GaBAsSb in Pmm2; OFR2; density of states within about 0.2 eV of the Fermi energy 0.034 states/eV per atom
Sn$_{2}$HfO$_{4}$ in P4$_{2}$/mbc, no. 135; PBEsol; bulk modulus B 59 GPa
gallium in Cmcm, no. 63, pressurized to 12 GPa; PBEsol (remark: without LO-TO splitting); ω$_{max}$(Γ) 243 cm^-1; vs observed: Ga (Cmce) at ambient pressure: highest zone-centre phonon = 246 cm⁻¹ (Raman scattering)
Pt$_{3}$Rh in Pm$\bar{3}$m, no. 221; HSE12s+SOC; density of states within about 0.2 eV of the Fermi energy 1.238 states/eV per atom; Fermi-surface average of v$_{F}$ 3.097 10⁵ m/s
Si7C in I-42m; PBEsol; arithmetic mean of the Voigt and Reuss shear moduli 74.35 GPa; Hill-averaged Young's modulus 183.2 GPa; elastic constant C$_{11}$ 186.4 GPa; elastic constant C$_{12}$ 77.16 GPa; elastic constant C$_{13}$ 77.75 GPa
Na3RbAg2Bi2 in Pm; PET-OMat-S+D3(BJ) (machine-learned potential); volume per atom 29.4 Å³ per atom
C$_{6}$H$_{4}$ClNO$_{2}$ in P1, no. 1, pressurized to 2 GPa; PBEsol+D3(BJ); theoretical energy gap 3.00 eV
KNaSn2Cl6 in R3; PET-MAD-S 1.6 (machine-learned potential); bulk modulus B 8 GPa
B2NP in P-4m2; GFN1-xTB (tight binding); bulk modulus B 241 GPa
Ga2Te5 in I4/m, +2.25% uniaxial strain along [100], other dimensions held; MACE-MPA-0 (machine-learned potential) (remark: without LO-TO splitting); ω$_{max}$(Γ) 203 cm^-1
Ca$_{4}$Ni$_{3}$PtGa$_{2}$ in Cm, no. 8; HSE06; volume per atom 20.2 Å³ per atom
AgLi$_{2}$PS$_{4}$ in I$\bar{4}$2m, no. 121; M06-2X; theoretical energy gap 5.62 eV